Simulation summary

Task: estimate the SevenNet-0 (machine-learned potential) result for Sr2PbSnO6 (I4/m).
Answer: volume 14.6 Å³/atom

Q: What does DFT (PBE) give for YSc2N3 (P-3m1) (ε_biax = -1.6% in the (0001) plane)?
A: The volume is 12.3 Å³/atom.

Q: What does MACE-MPA-0 (machine-learned potential) give for Cu2FeH6 (Fm-3m)?
A: The volume is 6.0 Å³/atom.

Experiment gives SiC (R3m) a volume of 10.33 Å³/atom (diffraction).
Task: estimate the DFT (PBEsol) result for SiC (P3m1).
Answer: volume 10.3 Å³/atom

Q: What does DFT (LDA) give for ZnSnO2 (P4/nmm)?
A: The volume is 13.6 Å³/atom.

Q: What does SevenNet-l3i5 (machine-learned potential) give for 2H delafossite AuAlO2?
A: The volume is 11.5 Å³/atom.

Task: estimate the DFT (PBE) result for CdZn3SeTe3 (P3m1) (at 1.5 GPa).
Answer: volume 29.0 Å³/atom

In experiments on unstrained PbSe (Fm-3m), the volume is 28.67 Å³/atom (298 K, diffraction).
Task: estimate the DFT (PBEsol) result for rock-salt PbSe (Fm-3m) (-2% biaxial strain in the (111) plane).
Answer: volume 29.1 Å³/atom

Task: estimate the DFT (PBE) result for RuCoAl2 (Fm-3m).
Answer: volume 12.6 Å³/atom

Experiment gives unstrained LiPt7 (Fm-3m) a volume of 14.41 Å³/atom (diffraction).
Q: What does DFT (PBE) give for LiPt7 (Fm-3m) (uniaxially strained by -0.8% along [110])?
A: The volume is 15.1 Å³/atom.

As measured, BiSe (Fm-3m) has a volume of 26.87 Å³/atom (diffraction).
Task: estimate the PBE+D3(BJ) result for nevskite (BiSe) (P-3m1).
Answer: volume 29.2 Å³/atom

Task: estimate the DFT (r2SCAN) result for TlAu7O4 (C2/m).
Answer: volume 19.0 Å³/atom